DFT results

According to DFT-HSE06, MgGeAs2 (I-42d) has a calculated band gap of 1.50 eV.

At the DFT-r2SCAN level, orthorhombic CsGaO2 (No. 74) shows a net magnetic moment μ of 0.00 μB/atom.

According to DFT-PBEsol, hexagonal LaCdZn (No. 187) has a formation enthalpy of -0.33 eV/atom.

According to DFT-HSE06, monoclinic Nb2O3Br3 (No. 5) has a calculated band gap of 1.59 eV.

According to r2SCAN+rVV10, tetragonal MgAl2Te4 (No. 121) has a wavenumber of the lowest optical phonon at the Γ point of 64 1/cm and a wavenumber of the highest vibrational mode at the Brillouin zone center with TO–LO splitting of 372 1/cm.

According to r2SCAN+rVV10, orthorhombic MoOClF (No. 71) has a smallest principal plasma frequency ħω_p of 0.22 eV, a flat-surface solar absorptance of 60 %, a −Re(ε)/Im(ε) at a wavelength of 633 nm of 0.17 and a R(633 nm) of 43 %.

According to r2SCAN+rVV10, tetragonal MnNbO4 (No. 109) has a maximum eigenvalue of the hole effective-mass tensor of 17.32 mₑ, an energy separation between the highest and second-highest valence bands at the VBM k-point of 0.25 eV, a minimum interband spacing to the next-higher band over near-edge electron states of 0.00 eV and a minimum energy spacing between the highest and second-highest valence bands near the band edge of 0.00 eV.

At the r2SCAN+D4 level, trigonal Ga3Si2HSe3 (No. 164) (gap: own, wavelength: 589, thickness: 500) shows a calculated blueshift of the optical absorption onset from the electronic band gap of 0.57 eV and a calculated Kane energy at the minimum direct band gap of 1.90 eV.

At the DD-r2SCANH with spin-orbit coupling level, rhombohedral MoO3 (No. 161) shows a calculated band gap of 4.12 eV. Measurements on MoO3 (orthorhombic alpha-MoO3, Pnma) find a band gap of 3.2 eV.

According to DFT-PBEsol, trigonal TiNb8C8 (No. 162) (wavelength: 633, thickness: 10) has a CIE b* of 11, a chroma √(a*² + b*²) of 11, a flat-surface solar absorptance of 40 %, a luminous transmittance in daylight (10 nm film) of 27 %, a spectral width of the hyperbolic region of 0.00 eV and a reflectance difference between polarizations at 633 nm of 1 points.

At the r2SCAN+rVV10 level, monoclinic PdTa2Se6 (No. 12) shows an ω_p,max/ω_p,mid of 2.8.

At the r2SCAN+rVV10, under hydrostatic pressure level, CsBaBi (Pnma) shows a bulk modulus under hydrostatic pressure of 17 GPa.